Computed values

GdIn17Ga18As36 (No. 115)
functional: r2SCAN+rVV10
bulk modulus K: 65 GPa

Rb2KHgInTeS3 (P21/c)
functional: r2SCAN
mean atomic volume: 33 A^3/atom

Cs2CaSiTe4 (No. 121)
functional: r2SCAN+rVV10
formation energy per atom: -1.1 eV atom⁻¹

BiScS3 (No. 161), (11-20) slab
functional: r2SCAN
surface energy σ: 0.6 J/m²

MgZrN2 (No. 141)
functional: r2SCAN
formation energy per atom: -1.6 eV atom⁻¹

BeGa23Nb5PO48 (No. 8)
functional: r2SCANh
remark: the magnetic order is undecided
site magnetic moment (max.): 0.19 μB
saturation magnetisation μ_0M_s: 0.01 T

YZrRh2 (No. 38)
functional: r2SCAN
shear modulus: 31 GPa
elastic modulus (E): 86 GPa

NiS (No. 63)
functional: r2SCAN
shear modulus: 50 GPa
elastic modulus (E): 131 GPa

As2Te3 (No. 165)
functional: r2SCAN+rVV10
mean atomic volume: 29 A^3/atom
experimental value: As2Te3 (C2/m): volume 28.35 Å³/atom (300 K, diffraction)

MgAu2Ga (No. 194), (21-30) slab
functional: r2SCAN
workfunction: 4.4 eV

Ti3W2NiCu3 (Cmcm)
functional: r2SCAN
current spin polarization (I_maj − I_min)/(I_maj + I_min): 0.00 %
minimum directional plasma frequency: 1.84 eV
plasma frequency maximized over polarization directions: 4.11 eV
resistivity scaling figure of merit ρ_0 × λ: 15.6 10⁻¹⁶ Ω m²
resistivity–mean free path product along the most favorable axis: 11.4 10⁻¹⁶ Ω m²
ρ × λ (worst-case axis): 48.7 10⁻¹⁶ Ω m²

Zn2OSe (No. 122)
functional: r2SCAN
total magnetic moment per atom: 0.0 μB per atom

Pt4AgAu (No. 12), (001) slab
functional: r2SCAN
workfunction: 4.9 eV

ZrSiS (No. 129), (001) slab, slab: large
functional: r2SCAN
r²SCAN ΔE_ads(F): -0.53 eV

LiNi3O6 (No. 12)
functional: r2SCAN
density: 4.66 g/cc
ΔE vs. competing phases: 23 meV atom⁻¹
atomization energy per atom: 4.44 eV atom⁻¹

IrPtCu2Be4 (No. 139)
functional: r2SCAN
formation energy per atom: -0.5 eV atom⁻¹

rock salt HfC, without spin polarization
functional: r2SCAN
calculated band gap: 0.0 eV

NiPtSi2 (No. 31)
functional: r2SCAN
total magnetic moment per atom: 0.0 μB per atom

Bi2HgO4 (P21/c)
functional: r2SCAN+rVV10
formation energy per atom: -1.1 eV atom⁻¹

Tl2Ba5Mn5(SO4)12 (P1)
functional: r2SCAN+U
formation energy per atom: -2.1 eV atom⁻¹

Ca3CdTa4O14 (No. 166)
functional: r2SCAN+U, scaled to measurement
Mn²⁺ luminescence energy from r2SCAN+U: 2.49 eV

K2Bi2Ti3O10 (No. 41), (010) slab, against: CdTe
functional: band alignment (HSE06, as a correction to r2SCAN+rVV10)
HSE06 conduction band offset relative to CdTe for the most stable surface: 3.76 eV
HSE06 valence band offset (hole barrier) from CdTe at the most stable surface: -1.21 eV
minimum band offset relative to CdTe (HSE06): -1.21 eV

NbMoB4 (No. 191)
functional: r2SCAN
mean atomic volume: 9 A^3/atom

Bi3Ni3O11 (Pn-3)
functional: r2SCAN
mean atomic volume: 11 A^3/atom